DFT results

Within DFT-PBE, the (100) IrTiSi2 surface (Pmn21) (thickness t = 3.9 Å) is found to have a density of states within about 0.2 eV of the Fermi level of 0.935 states/eV per atom. N substituting for O (site 1 of 2) in KO (P-62m) (1 in 18) was studied in revPBE, where its net spin moment of the cell equals 1 μB and its largest spin moment on one atom equals 0.606 μB. An ultrathin sheet of iron(II) iodide (P-3m1) (1-layer) was studied in rVV10, where its work function equals 5.20 eV. Within DFT-PBE, Ni2CrS4 (Fd-3m) is found to have a volume of 15.5 Å³ per atom. Within DFT-PBEsol, a (100)-oriented film of CaBGeP (film thickness ~8 Å, plane indexed on the ordered lattice, Si replacing the outermost Ge atoms) is found to have a work function of 3.79 eV. Within DFT-PBE, the (010) tantala surface (Cmmm) (thickness t = 6.6 Å) is found to have an electron affinity of 3.70 eV. In experiments on Ta2O5 (phase not stated), the electron affinity is 3.3 eV. the (100) ordered PbS0.5Se0.5 surface (P4/nmm) (thickness t = 8.6 Å) was studied in DFT-HSE06, where its theoretical band gap equals 1.57 eV. In the lab, bulk PbS0.5Se0.5 (alloy, Fm-3m) shows a band gap of 0.33 eV (300 K). Within DFT-PBE, Cl substituting for Se in CdZnSeTe (R3m) (1 in 7) is found to have a theoretical widest gap near the Fermi level of 0.535 eV and a theoretical gap between filled and empty levels of 0.000 eV. AuAgCs2O2 (Fmmm) was studied in DFT-PBEsol, where its energy of formation equals -0.83 eV per atom. A sheet of WAsBr (P63mc) (1 layer) was studied in optB88-vdW (remark: doubtful), where its ionization potential equals 5.88 eV. Within DFT (LDA), the (110) tetragonal tungsten disilicide surface (thickness t = 6.8 Å) (remark: doubtful: it includes the strain energy of another functional's geometry) is found to have a surface energy of 2.71 J/m². Within DFT-PBEsol, an Au-for-Bi substitution in BiMg (P-6m2) ((0001)-oriented, in-plane biaxial strain of +1%, 1 of 18 sites doped) (remark: doubtful) is found to have a substitution energy of -0.51 eV. Within r²SCAN+D3(BJ)-ATM, SnSiO4 (P-421m) (remark: doubtful: it includes the strain energy of another functional's geometry) is found to have an energy of formation of -2.31 eV per atom. the (11-20) CrAuO2 surface (R-3m) (thickness t = 4.6 Å) was studied in DFT-PBE, where its surface energy equals 1.25 J/m². Within PET-OMat-S (machine-learned potential), the (100) NiCaGeH surface (P4/nmm) (thickness t = 7.9 Å) is found to have a surface energy of 0.88 J/m². AlGaPSb (R3m) was studied in DFT-PBE, where its volume equals 25.5 Å³ per atom. Within DFT-PBEsol, Al5Ni2CoRh2 (C2/m) (remark: without LO-TO splitting) is found to have a top optical phonon of 381 cm⁻¹. Within rev-vdW-DF2, gallium telluride (R3m) is found to have a lattice constant a of 4.109 Å, a lattice constant c of 25.16 Å, a density of 5.345 g/cm³, a mean distance to the nearest neighbour of 2.572 Å and a mean spacing of the layers of 8.386 Å. In experiments on GaTe (monoclinic, C2/m), the density is 5.44 g/cm³. Within DFT-PBEsol, the (010) surface of Nb2AsP (Imm2) (5.1 Å film) is found to have a work function of 4.47 eV. Within LAK, the (100) lithium metagermanate surface (Cmc21) (thickness t = 9.7 Å) (remark: doubtful: it includes the strain energy of another functional's geometry) is found to have a surface energy of 0.73 J/m². Within DFT-PBE, a neutral missing As atom in indium arsenide (Imm2) ((110) biaxial strain ε = +2.25%, 32-atom cell, As-rich limit) is found to have a defect formation energy of 2.38 eV. An ultrathin sheet of Sn2HfS5Se (Cm) (1-layer) was studied in PBE+D3(BJ), where its cleavage energy equals 0.34 J/m². Within DFT-PBEsol, the (010) LiNaH4N2 surface (Fdd2) (thickness t = 10.5 Å) is found to have an electron affinity of 1.67 eV. Within PW91, a neutral missing As atom (site 2 of 2) in Ga3PAs2 (P3m1) (24 atoms/cell) (remark: doubtful: the moment doesn't fit the electron count, so bands are partly filled on this k-mesh) is found to have a net spin moment of the cell of 0.550 μB and a largest spin moment on one atom of 0.101 μB. A sheet of SnGeS2Se2 (P2/m) (3 layers) was studied in HSE03, where its electron affinity equals 5.45 eV. Within PW91, the (10-10) surface of KAgBr2 (P-3m1) (11.0 Å film) is found to have an ionization potential of 5.49 eV. A neutral missing Al atom in AuAl2 (I4/mcm) (24 atoms/cell) was studied in DFT-PBEsol, where its density of states within about 0.4 eV of the Fermi level equals 0.362 states/eV per atom. Neutral Sn on the Zr site in SnZrTe (P4/nmm) (24-atom supercell, elemental reference states) was studied in RPBE (remark: doubtful: it includes the strain energy of another functional's geometry), where its defect formation energy equals 2.63 eV. the (001) orthorhombic nickel germanide surface (Pnma) (thickness t = 11.5 Å) was studied in DFT-PBEsol, where its work function equals 4.46 eV. Within DFT-PBE, In8AsP3Sb4 (P3m1) is found to have a volume of 31.7 Å³ per atom. tetragonal lithium indium oxide was studied in DFT-PBEsol, where its energy of formation equals -1.81 eV per atom. Within DFT (LDA), the (100) ordered Mg0.6Zn0.4O surface (C2/m) (thickness t = 4.3 Å) (remark: doubtful: it includes the strain energy of another functional's geometry) is found to have a surface energy of 3.09 J/m².